Calculated properties

## Ba2ZrGeO6 (P4/mmm)
evGW0@PBEsol results
computed band gap: 5.1 eV

## InB6As7 (R3, no. 146)
RPA@r2SCAN results
enthalpy of formation: 0.0 eV atom⁻¹

## hcp Cu (P63/mmc), +1.5% biaxial strain in the (0001) plane
ADP (force field) results
cell volume per atom: 12 Å³ per atom
experiment: unstrained Cu (Fm-3m): volume 11.79 Å³/atom (293 K, diffraction)

## V2HfC2 (Immm, no. 71)
hybrid DFT (HSE06) results
cell volume per atom: 12 Å³ per atom

## W8Cu (I4/mmm, no. 139)
DFT (LDA) results
density of states within about 0.2 eV of the Fermi energy: 0.763 states/eV per atom

## Ir3PuB2 (P6/mmm, no. 191), +2.4% biaxial strain in the (0001) plane, other dimensions held
DFT (LDA) results
net magnetization: 0.9 μB per atom

## W2ReSSe5 (Cm), -3% biaxial strain in the (001) plane
DFT (LDA) results
density of states within about 0.2 eV of the Fermi energy: 0.323 states/eV per atom

## Fe3Si (Fm-3m, no. 225), +1.2% uniaxial strain along [001]
DFT (r2SCAN) results
computed band gap: 0.0 eV
experiment: unstrained Fe3Si (Fm-3m): band gap 0 eV (metallic, no gap)

## Al3B4N7 (R3m, no. 160), +1% uniaxial strain along [11-20]
DFT-PBEsol results
cell volume per atom: 8 Å³ per atom

## NbNi6Si (P4/mmm)
DFT (r2SCAN) results
computed band gap: 0.0 eV

## ZnNi2 (Immm, no. 71)
DFT-PBEsol results
density of states within about 0.2 eV of the Fermi energy: 1.225 states/eV per atom
Fermi-surface average of vF: 2.412 10⁵ m/s

## CH7N7O4 (Pc, no. 7), +1.2% biaxial strain in the (001) plane
r2SCAN+D3(BJ) results
remark: doubtful
electron band mass: 7.15 m_0

## C6H4ClNO2 (P-1), at 4.5 GPa
r2SCAN+D3(BJ) results
electron band mass: 1.06 m_0

## RuMn2C6As6 (P-31m, no. 162)
DFT (r2SCAN) results
remark: not the ground state
net magnetization: 0.0 μB per atom

## Al2CuTi2 (R3m, no. 160), +2% uniaxial strain along [0001], other dimensions held
DFT-PBEsol results
computed band gap: 0.0 eV

## RhPtCa2Si2 (P2_1/m, no. 11), -0.75% biaxial strain in the (001) plane
rSCAN results
computed band gap: 0.0 eV

## WNbV10 (P2/m, no. 10)
r2SCAN+SOC results
computed band gap: 0.0 eV

## ordered PdGe0.5Si0.5 (Pmma, no. 51)
SevenNet-l3i5 (machine-learned potential) results
remark: without LO-TO splitting
highest phonon wavenumber at q = 0 (without LO–TO splitting): 305 cm⁻¹

## InRuF6 (R-3m, no. 166)
WC results
remark: not the ground state; doubtful: it includes the strain energy of another functional's geometry
enthalpy of formation: -1.8 eV atom⁻¹

## Zn2SnGeP4 (P1)
SevenNet-l3i5+D3(BJ) (machine-learned potential) results
total-energy difference E − E(ordered I-4): 0.564 meV/atom

## Co3Ti2Ge (P6_3/mmc, no. 194)
HISS results
computed band gap: 0.0 eV

## Sn2Rh3Ba (P6/mmm, no. 191)
SevenNet-0 (machine-learned potential) results
B0: 93 GPa

## SrHg2InBi (C2/m)
MACE-MPA-0 (machine-learned potential) results
remark: without LO-TO splitting
highest phonon wavenumber at q = 0 (without LO–TO splitting): 124 cm⁻¹

## ReWS2Te2 (Cm, no. 8), at 2 GPa
HSE06+D3(BJ) results
cell volume per atom: 19 Å³ per atom